epsilon-indium monoselenide by HSE06@PBE → theoretical band gap 0.89 eV [expt.: band gap = 1.31 eV (4 K, near-band-edge photoluminescence peak)]
luzonite Ga3AlAs4, under biaxial strain of +2.4% in the (001) plane, other dimensions fixed by HSE06+D3(BJ)-ATM → theoretical band gap 1.18 eV [expt.: Ga0.75Al0.25As (alloy, F-43m): band gap = 1.81 eV (film, 300 K, direct, reflectivity)]
MgZn7S6Se2 (P3m1) by LDA → theoretical band gap 1.38 eV
Si3C2 (R3m), (0001)-plane biaxial strain: -1.5% by GFN1-xTB (tight binding) → theoretical band gap 0.00 eV